DFT results

1. V2O5 (space group P-1): LDA+U calculated band gap 2.4 eV; vs measured: V2O5 (Pmmn): band gap 2.2 eV
2. C3H3IO2 (space group Cmce), at p = 1 GPa: SevenNet-0+D3(BJ) (machine-learned potential) volume per atom 12 Å³ per atom; vs measured: C3H3IO2 (Cmce) at ambient pressure: volume 13.97 Å³/atom (213 K, diffraction)
3. CaC2 (calcium dicarbide) (space group I4/mmm): B3LYP calculated band gap 3.1 eV
4. Yb2CN2Cl2 (space group C2/m): r2SCAN ΔEf -2.0 eV atom⁻¹
5. ordered Mg0.25Hg0.5Zn0.25Te (space group P3m1): r2SCAN volume per atom 33 Å³ per atom
6. Cu6ZnGa (space group P-6m2): SCAN (remark: doubtful: it includes the strain energy of another functional's geometry) ΔEf -0.1 eV atom⁻¹
7. Cr4Mo3 (space group C2/m), +2.25% biaxial strain in the (001) plane, other dimensions held: r2SCAN density of states within about 0.2 eV of the Fermi energy 0.705 states/eV per atom, ΔE vs. the undeformed cell 24.86 meV per atom, average in-plane stress (tensile positive) 12.81 GPa
8. Sn6Te5Se (space group C2/m): PBEsol ΔEf -0.3 eV atom⁻¹
9. FeMnS3 (space group P21/m): r2SCAN net magnetization 0.8 μB per atom
10. C20H10N4Se2 (space group P-1): PBEsol+D3 density of states within about 0.4 eV of the Fermi energy 0.065 states/eV per atom
11. RuIrMnTi (space group P42/mmc): HSE06 volume per atom 14 Å³ per atom
12. MgGd3O (space group R-3m): r2SCAN net magnetization 0.0 μB per atom
13. C4H3Cl2NS (space group P21/c), at p = 3 GPa: LDA volume per atom 11 Å³ per atom; vs measured: C4H3Cl2NS (P21/c) at ambient pressure: volume 15.05 Å³/atom (293 K, diffraction)
14. SnNbHf2S8 (space group P2/m): rVV10 density of states within about 0.4 eV of the Fermi energy 0.278 states/eV per atom, Voigt–Reuss–Hill shear modulus 23.82 GPa, isotropic Young's modulus in the Voigt–Reuss–Hill (VRH) scheme 59.27 GPa, ν_VRH 0.244
15. ordered Cd0.2Hg0.8S (space group I-4): PET-OMAD-S (machine-learned potential) ΔEf -0.3 eV atom⁻¹
16. Cd5OTe4 (space group I-4m2), -2.4% uniaxial strain along [001]: SevenNet-0+D3(BJ) (machine-learned potential) (remark: doubtful: it relaxed to a cell whose proportions differ from the given one's by over 8%) ΔE vs. the undeformed cell 0.863 meV per atom, stress along the uniaxial loading direction (positive for tension) -0.363 GPa
17. KCuS (space group Cmcm): r2SCAN hole conductivity effective mass (directional harmonic mean) 0.326 m0
18. ordered Cs0.5Rb0.5LaO2 (space group P-6m2): LDA volume per atom 19 Å³ per atom
19. HfSe3 (hafnium triselenide) (space group P21/m): r²SCAN+D3(BJ) cell length a 5.393 angstrom, lattice parameter b 3.717 angstrom, unit-cell edge length c 9.439 angstrom, mass per unit volume 7.358 g/cc, mean nearest-neighbour distance 2.528 angstrom, angle between the a and c axes of the conventional cell 97.62 deg; vs measured: a = 5.379 Å (295 K, powder X-ray diffraction, on the paper's own axes)
20. ordered RuSi0.75Ge0.25 (space group R3), +2.4% strain applied along the [1-100] axis: HSE06 volume per atom 13 Å³ per atom
21. HfGe2SiO8 (space group Pmmn): PBEsol volume per atom 10 Å³ per atom
22. SnCuPd2 (space group P4/mmm): LDA density of states within about 0.2 eV of the Fermi energy 0.411 states/eV per atom, mean carrier speed at the Fermi energy 6.666 10⁵ m/s
23. VGeO4 (space group I-4): optB86b-vdW net magnetization 0.2 μB per atom
24. PtC2O4 (space group P21/c): HSE06 calculated band gap 2.9 eV